DFT-r2SCAN run on Zr3Co2Cu3 (P-62m), -2.25% uniaxial strain along [0001], other dimensions held finished: mean distance to the nearest neighbour = 2.565 Å, shortest distance from Co to its first shell of neighbours = 2.563 Å, longest distance from Co to its first shell of neighbours = 2.666 Å
r2SCAN+D3(BJ) run on C4H12Br2CuN20 (P4nc), on the lattice of C4H12Cl2CuN20 finished: bulk modulus = 29 GPa
HSEsol run on NbAl5 (R32, #155) finished: bulk modulus = 116 GPa
PET-OMat-S (machine-learned potential) run on Co3Pd (Pmmn, #59) finished: formation energy = 0.04 eV per atom
rVV10 run on BTe3O3F15 (P6_3/m, #176), (0001) plane strained biaxially by +3%, remaining dimensions unchanged finished: electron effective mass = 1.26 electron masses
DFT-r2SCAN run on La2RhPdB2N2 (P-4m2, #115) finished: volume = 14.2 Å³ per atom
mBJ run on H6InGaN2F6 (Cm, #8), biaxial ε∥ = +2%, (001) plane (remark: doubtful) finished: hole mass (harmonic mean over directions) = 5.518 m_e
SCAN+rVV10 run on TcAgF6 (R-3, #148) finished: theoretical band gap = 0.00 eV
DFT-PBEsol run on Al8P4As3Sb (P3m1) finished: formation energy = -0.43 eV per atom
mBEEF run on BaHfBi2O8 (C2/m, #12) finished: volume = 16.3 Å³ per atom
DFT-PBEsol run on CrRu2Ir6 (C2/m) finished: lowest optical phonon at the zone centre (negative if imaginary) = 102.5 cm⁻¹
DFT-PBEsol run on y-YPS, biaxial ε∥ = -0.5%, (010) plane finished: volume = 12.7 Å³ per atom; vs lab value: unstrained Y2Si2O7 (P21/m): volume = 12.79 Å³/atom (diffraction)